First-principles data

| crystal | symmetry | system | functional | remark | result | observed |
|---|---|---|---|---|---|---|
| cobalt hexafluorozirconate | R-3 | at 3 GPa | SevenNet-0 (machine-learned potential) | - | mean atomic volume 13.1 Å³/atom | CoZrF6 (Fm-3m) at ambient pressure: volume 15.93 Å³/atom (diffraction) |
| NbTiGe4 | F222 | - | PET-OMAD-S (machine-learned potential) | - | B_0 131 GPa | - |
| AgScSeTe | R-3m | - | HSE06 | - | calculated E_g^dir 2.127 eV; directional harmonic mean hole mass ⟨1/m_h*⟩⁻¹ 0.691 m_0 | - |
| ZnRh2Si | P4/mmm | - | MACE-MPA-0 (machine-learned potential) | without LO-TO splitting | highest-frequency Γ mode without LO–TO splitting 334 cm-1 | - |
| GaZn2YMg | I-4m2 | on the lattice of MgYZn2Pb | SCAN | - | D(E) averaged from about 0.2 eV below to about 0.2 eV above E_F 0.475 states/eV per atom | - |
| ZnCuBa2 | R3m | at 3 GPa | SevenNet-l3i5 (machine-learned potential) | without LO-TO splitting | highest-frequency Γ mode without LO–TO splitting 193 cm-1 | - |
| ordered Si0.5Sn0.5 | Imm2 | -4.5% uniaxial strain along [001] | GFN1-xTB (tight binding) | - | ΔE vs. the undeformed cell 8.038 meV/atom; uniaxial stress σ (positive in tension) -1.883 GPa | - |
| beta-molybdenum disilicide | P6_222 | +1.2% biaxial strain in the (10-10) plane | PET-OMat-S+D3(BJ) (machine-learned potential) | - | mean atomic volume 13.3 Å³/atom | unstrained MoSi2 (I4/mmm): volume 13.42 Å³/atom (diffraction) |